## LiHTe in Pmc21, +2.25% biaxial strain in the (100) plane
rev-vdW-DF2 results
calculated minimum direct band gap: 1.882 eV

## CaAl₂As₂ in No. 166
SCAN results
calculated minimum direct band gap: 1.411 eV

## Li5PTe in P4/mmm
HSE06 results
calculated minimum direct band gap: 2.397 eV

## Ag₁₅P₄S₁₆Cl₃ in No. 220, (110) plane strained biaxially by +3%, remaining dimensions unchanged
r²SCANh results
calculated minimum direct band gap: 2.346 eV

## thoreaulite (Ta₂SnO₆), (010) plane strained biaxially by -4.5%
AM05 results
calculated minimum direct band gap: 1.974 eV

## C10F8 in P21/c, at 1 GPa
optB86b-vdW results
calculated minimum direct band gap: 2.975 eV

## In₅GaSe₆ in No. 8
HSE06+D3 results
calculated minimum direct band gap: 1.272 eV

## SnSi4 in I41/amd, on the lattice of GeSi4
HSE06 results
calculated minimum direct band gap: 0.544 eV
arithmetic mean of the Voigt and Reuss shear moduli: 55.62 GPa
E_Hill: 144.9 GPa
stiffness matrix element C11: 206.7 GPa
stiffness matrix element C12: 66.16 GPa
stiffness matrix element C13: 95.13 GPa

## cubic KTO, (110) plane strained biaxially by +2%
HSE06 results
calculated minimum direct band gap: 3.958 eV
energy difference ΔE with respect to the unstrained lattice: 12.78 meV/atom
⟨σ∥⟩ (tension positive): 7.969 GPa
observed: unstrained KTaO3 (Pm-3m): smallest direct gap 4.15 eV (295 K, spectroscopic ellipsometry)

## Ti₃Pt₄Bi₄ in No. 121, (100) plane strained biaxially by +2%
GLLB-SC results
calculated minimum direct band gap: 1.050 eV

## Mg2SeS in P-4m2, -3% uniaxial strain along [100]
DD-r²SCANH results
calculated minimum direct band gap: 4.606 eV

## Ba₂PH in No. 129
GW (G₀W₀@HSE06) results
calculated minimum direct band gap: 1.651 eV

## Li₃BiO₄ in No. 217, lattice parameters set to Li₃NbO₄ values
GW (G₀W₀@r²SCAN) results
calculated minimum direct band gap: 3.868 eV
median energy of optical transitions: 10.35 eV

## Cd₂InSbO₆ in No. 146, uniaxially strained by +0.75% along [0001]
sX-LDA results
calculated minimum direct band gap: 2.225 eV

## Zn₃Pb₅Se₄Te₄ in No. 8
HSE12 results
calculated minimum direct band gap: 1.771 eV
median energy of optical transitions: 4.212 eV

## orthorhombic molybdenum hexafluoride, uniaxially strained by +1.5% along [001]
PBEsol results
calculated minimum direct band gap: 3.793 eV

## CaAg2GeS4 in I-42m, -0.5% uniaxial strain along [001]
HSE06 results
calculated minimum direct band gap: 1.754 eV
energy difference ΔE with respect to the unstrained lattice: 0.095 meV/atom
uniaxial stress (tension positive): -0.255 GPa

## C14H8Te2 in P21/c
HSE06+D3(BJ) results
calculated minimum direct band gap: 2.543 eV
hole conductivity effective mass (directional harmonic mean): 1.642 m_0
arithmetic mean of the Voigt and Reuss shear moduli: 4.63 GPa
E_Hill: 11.99 GPa
Poisson's ratio (Voigt–Reuss–Hill average): 0.295

## Zn₃SnHg₂S₆ in No. 1
HSE06 results
calculated minimum direct band gap: 1.990 eV

## ScB₃N₄ in No. 215
r²SCAN results
calculated minimum direct band gap: 3.960 eV

## W₃S₂Se₂Te₂ in No. 156, external pressure of 1.5 GPa
LDA results
calculated minimum direct band gap: 1.527 eV

## Cu3NO3Se in R3c
vdW-DF-cx results
calculated minimum direct band gap: 0.598 eV

## GaSeBr₇ in No. 7
HSE06+D3(BJ) results
calculated minimum direct band gap: 3.193 eV

## CBr₂Se₄ in No. 33, uniaxially strained by -1.5% along [010]
r²SCAN+rVV10 results
calculated minimum direct band gap: 1.910 eV

## pyrochlore-type scandium disilicate
r²SCAN0 results
calculated minimum direct band gap: 6.889 eV

## HfSnPt₂S₈ in No. 10, lattice parameters set to TiSnPt₂S₈ values
HSE06 results
remark: doubtful
calculated minimum direct band gap: 1.393 eV

## NaGaAsH in No. 186, lattice parameters set to NaGaPH values
HSE06 results
calculated minimum direct band gap: 2.770 eV
median energy of optical transitions: 5.331 eV

## Rb₂InBiBr₆ in No. 225
evGW0@r²SCAN results
calculated minimum direct band gap: 1.684 eV
median energy of optical transitions: 4.174 eV

## BaSrSbCl in No. 160
r²SCAN+rVV10+SOC results
calculated minimum direct band gap: 1.295 eV

## Ga₅Al₃TeSe₇ in No. 156, (0001) plane strained biaxially by -2.25%
HSE06+D3 results
calculated minimum direct band gap: 1.413 eV
energy difference ΔE with respect to the unstrained lattice: 9.777 meV/atom
⟨σ∥⟩ (tension positive): -2.818 GPa

## LiAgAlInS₄ in No. 82
DD-r²SCANH results
calculated minimum direct band gap: 3.740 eV

## 1T-hafnium diselenide in No. 164, uniaxially strained by +3% along [0001]
MN12-SX results
calculated minimum direct band gap: 2.294 eV
hole conductivity effective mass (directional harmonic mean): 0.295 m_0
observed: unstrained HfSe2 (1T, P-3m1): smallest direct gap 2.02 eV (reflectivity)